Calculated properties

| crystal | space group | system | measured | method | remark | result |
|---|---|---|---|---|---|---|
| GaAlS3 | Cc | - | - | PBEsol | - | me* 0.29 m₀ |
| Ti4AuCu | P4/mmm | on the lattice of Ti4NiCu | - | OFR2 | - | density of states N(E) averaged over approximately EF ± 0.2 eV 0.554 states/eV per atom |
| LaAgCu4 | F-43m | - | - | PET-OMat-S (machine-learned potential) | without LO-TO splitting | ω_max(Γ) 231 cm^-1 |
| BaYSe2F | P4/mmm | (001)-plane biaxial strain: -3% | - | r2SCAN+D3(BJ) | - | static relative permittivity 22.2 |
| spinel cadmium indate | - | (111)-plane biaxial strain: +1.2% | unstrained CdIn2O4 (Fd-3m): volume 13.75 Å³/atom (diffraction) | SOGGA11 | - | average volume per atom 14.9 Å³/atom |
| Ba2OTe | P4/nmm | under +1.5% shear between [001] and [100] | - | r²SCAN | without LO-TO splitting | ω_max(Γ) 372 cm^-1 |
| ZrNBr | R-3m | - | - | HSE06+D3(BJ) | - | min. optical phonon freq. at Γ (imag. as negative) 90.30 cm^-1 |
| LaY3Ag2 | P4/mmm | - | - | PBEsol | - | average volume per atom 26.3 Å³/atom |
| ZrP2O6F2 | P-3m1 | - | - | TASK | doubtful | hole effective mass mh* harmonically averaged over directions 2.333 m₀ |
| BNbO4 | I-4 | fixed BVO4 cell | - | PET-OMat-S (machine-learned potential) | - | min. optical phonon freq. at Γ (imag. as negative) 123.8 cm^-1 |
| RbHgScF6 | P312 | - | - | DD-r2SCANH+SOC | - | calculated Eg^dir 8.729 eV |
| Ba3InO4F | I4/mcm | - | - | DD-r2SCANH | - | calculated electronic band gap 6.01 eV |